First-principles data

HfTiGe₂ (space group Pmma) (ε_biax = +1.5% in the (001) plane) was studied in MACE-MPA-0 (machine-learned potential) (remark: doubtful), where its mean atomic volume equals 17.8 Å³/atom.
Experimentally, Ni (Fm-3m) has a transverse speed of sound of 2990 m/s (polycrystal, unmagnetized) and a Debye temperature of 450 K (low-temperature value). Within DFT-PBEsol, fcc Ni is found to have a S-wave velocity of the polycrystalline material of 3.420 km/s and a Debye temperature ΘD from the average sound velocity of 520.9 K.
Within GLLB-SC, In₂B₂N₃P (space group Pmm2) (under 2 GPa pressure) (remark: doubtful) is found to have a harmonic average of the effective mass of holes over crystal directions of 0.461 m_e.
MgZnSSe (space group P3m1) was studied in PET-OMat-S (machine-learned potential), where its mean atomic volume equals 23.4 Å³/atom.
Within PET-MAD-S 1.6 (machine-learned potential), Sc5AlN6 (space group C2/m) is found to have a Hill shear modulus of 167.4 GPa, a VRH Young's modulus of 395.0 GPa, a ν (Hill average) of 0.180, a polycrystalline longitudinal elastic wave velocity vl of 9.985 km/s, a S-wave velocity of the polycrystalline material of 6.239 km/s and a Debye temperature ΘD from the average sound velocity of 925.5 K.
As measured, SiC (3C (zinc blende), F-43m) has a highest zone-centre phonon of 797.5 cm⁻¹ (292 K, FTIR reflectance). Within DFT-PBE, rock-salt SiC (space group Fm-3m) (remark: without LO-TO splitting) is found to have a highest Γ-point phonon frequency of 403 cm-1.
Mo₂S₃Te (space group P3m1) (ε_biax = -4.5% in the (0001) plane) was studied in r2SCAN+D3(BJ), where its (0001) out-of-plane strain equals 1.882 %.
Within HSE06@PBE, CdZn₇S₈ (space group P3m1) (under +1.8% shear between [0001] and [11̄00]) is found to have a computed bandgap of 2.57 eV.
ZrTiN₂ (space group P4/mmm) (uniaxial strain ε = +3% along [001]) was studied in vdW-DF-cx, where its mean atomic volume equals 11.0 Å³/atom.
K₂Te₃ (space group Pnma) was studied in DFT-PBE (remark: doubtful: the k-points may have missed a band edge, or a crossing of bands), where its computed bandgap equals 0.58 eV.
Within DFT-PBE, Ag₂CuAl (space group P4/mmm) (under 16 GPa pressure) is found to have a DOS within ~0.2 eV of EF of 0.272 states/eV per atom and a mean Fermi speed of 11.18 10⁵ m/s.
Mn₂SbBi (space group P6̄m2) was studied in DFT-PBE, where its mean atomic volume equals 21.8 Å³/atom.
BiMnSe3 (space group C2/m) was studied in rev-vdW-DF2, where its mean atomic volume equals 24.7 Å³/atom.
hexagonal La₂O₂S was studied in GW (G0W0 from PBE), where its computed Eg (direct) equals 5.353 eV.
Within DFT-PBEsol, MgZn₃S₄ (space group P3m1) (ε_biax = +0.75% in the (0001) plane) is found to have a lattice parameter along the a axis of 3.860 Å, a c-axis lattice parameter of 12.53 Å, a D_calc of 3.581 g/cm³, an average nearest-neighbor distance ⟨dNN⟩ of 2.336 Å, a shortest center-to-vertex distance in the Mg coordination polyhedron of 2.400 Å and a longest Mg bond length in the first coordination shell of 2.455 Å.
Within DFT (LDA), four-layer hexagonal BaRuO₃ (remark: doubtful) is found to have a DOS within ~0.4 eV of EF of 0.601 states/eV per atom.
SnSiC₂ (space group P3m1) (ε_biax = -2.4% in the (0001) plane) was studied in hybrid DFT (HSE06), where its computed bandgap equals 1.65 eV.
Within DFT-PBEsol, Pd₂Ni₃ (space group R3̄m) is found to have a net spin moment of 0.55 μB/atom.
Experiment gives unstrained MnZn3 (α) an ordered moment of 2.5 μB (for Mn, neutron diffraction). MnZn₃ (space group P4/mmm) (ε_biax = +1.6% in the (001) plane) was studied in MS2, where its DOS within ~0.4 eV of EF equals 0.370 states/eV per atom and its maximum site-projected spin moment equals 3.049 μB.
Within DFT-PBEsol, WMo6 (space group R-3) (-3% biaxial strain in the (0001) plane) is found to have a lattice parameter along the a axis of 11.38 Å, a c-axis lattice parameter of 2.805 Å, a D_calc of 12.03 g/cm³, an average nearest-neighbor distance ⟨dNN⟩ of 2.651 Å, a shortest center-to-vertex distance in the Mo coordination polyhedron of 2.649 Å and a longest Mo bond length in the first coordination shell of 2.805 Å.
Heusler LiAg2Sn (space group Fm-3m) was studied in DFT (LDA), where its DOS within ~0.2 eV of EF equals 0.222 states/eV per atom and its mean Fermi speed equals 12.47 10⁵ m/s.
Within DFT-PBE, a 2D sheet of BiSbSeTe₂ is found to have a conduction band minimum below the vacuum level of 4.49 eV.
Within optB86b-vdW, TaGe (space group Fm3̄m) (at the lattice parameters of HfGe) is found to have a DOS within ~0.2 eV of EF of 0.704 states/eV per atom, a Hill shear modulus of 48.93 GPa, a VRH Young's modulus of 126.4 GPa, a C11 of 245.6 GPa, a C12 of 28.48 GPa and a C44 of 26.80 GPa.
Within DFT (r2SCAN), fluorite-type CoSi2 (space group Fm-3m) (-3% uniaxial strain along [111]) is found to have a DOS within ~0.2 eV of EF of 0.321 states/eV per atom, a mean Fermi speed of 7.763 10⁵ m/s and a uniaxial stress (tension positive) of -8.495 GPa.
A sheet of TaSe2 was studied in DFT (r2SCAN), where its DOS within ~0.2 eV of EF equals 0.760 states/eV per atom.
PbSnO2 (space group P4mm) was studied in DFT (r2SCAN), where its average electron effective mass equals 0.29 m_e.
A 2D sheet of CrSBr (εyy = +2.4%, other strain components zero, y in-plane and ⊥ shortest lattice vector) was studied in WC, where its VBM depth below vacuum equals 6.01 eV.
cubic double perovskite Sr₂ZnMoO₆ was studied in HSE03, where its computed Eg (direct) equals 3.560 eV.
When NbN (hexagonal epsilon-NbN, P63/mmc) is measured, the bulk modulus is 373.3 GPa (ceramic, 300 K, ultrasonic interferometry). delta′-NbN (space group P6₃/mmc) (starting prototype: NiAs) was studied in DFT (r2SCAN), where its B0 equals 323 GPa.
In experiments on NiAl (Pm-3m), the volume is 11.96 Å³/atom (diffraction). beta-NiAl was studied in MS2, where its mean atomic volume equals 11.7 Å³/atom.
Within PET-OMat-S (machine-learned potential), WMo3 (space group P2/m) (+4.5% uniaxial strain along [100]) is found to have a mean atomic volume of 16.1 Å³/atom.
Within SCAN, a 2D sheet of MoSe₂ (remark: without LO-TO splitting) is found to have a highest Γ-point phonon frequency of 358 cm-1.